Formula; Space group; System; Method; Remark; Result; measured
GaAlO3; R-3, rhombohedral; (0001) facet, 4.5 Å thick layer; PBE+D4; -; electron affinity χ 3.28 eV; -
TiNiSi4; R-3m, rhombohedral; (11-20) facet, 3.6 Å thick layer; GGA-PBEsol; -; "avg. NN distance rNN 2.298 Å; z_max − z_min of the slab's atomic positions 2.097 Å; minimum interatomic distance 2.235 Å"; -
cuprite Cu2O; -; (111) facet, 9.8 Å thick layer; GGA-PBE; -; ionization energy 4.91 eV; ionisation energy 5.54 eV (cuprite, simple cubic, (111) face, 300 K, photoemission with 6 eV laser light)
Na2SeO4; Fddd, orthorhombic; (010) facet, 5.2 Å thick layer; r²SCAN; -; surface formation energy 0.33 J m-2; -
Ca2BrCl3; Pm; -; GGA-PBEsol; -; conduction-band effective mass 0.80 m_e; -
AgAl3; C2/m, monoclinic; (010) facet, 8.9 Å thick layer; GGA-PBE; -; work function 3.99 eV; -
MoAlB MAB phase; Cmcm; (001) surface, 4.6 Å film; vdW-DF; -; work function 4.15 eV; -
Hf3TiMo2N6; P-62m, hexagonal; -; rSCAN; doubtful: it includes the strain energy of another functional's geometry; formation energy -1.36 eV/atom; -
CoPd2Ni3; Amm2, orthorhombic; -; GGA-PBE; -; "lattice constant a 3.752 Å; length of lattice vector b 3.748 Å; c-axis lattice parameter 10.66 Å; ρ_calc 9.920 g/cc; avg. NN distance rNN 2.507 Å; minimum interatomic distance 2.433 Å"; -
Al4SnSiO10; Amm2, orthorhombic; -; GGA-PBEsol; -; "shear modulus (VRH average) 95.88 GPa; Hill-averaged Young's modulus 247.5 GPa; highest Gamma-point phonon wavenumber of the calculated cell 909.4 cm^-1; enthalpy of mixing ΔH_mix from the Cmcm end members Al2SiO5 and Al2SnO5 15.15 meV atom⁻¹; Poisson's ratio (Voigt–Reuss–Hill average) 0.291; isotropic aggregate VP 8.755 km/s"; -
ScAgS2; R3m, rhombohedral; (11-20) facet, 7.4 Å thick layer; GGA-PBE; -; ionization energy 5.69 eV; -
ScInN2; I41/amd, tetragonal; (001) facet, 4.5 Å thick layer; WC; doubtful: it includes the strain energy of another functional's geometry; surface formation energy 1.06 J m-2; -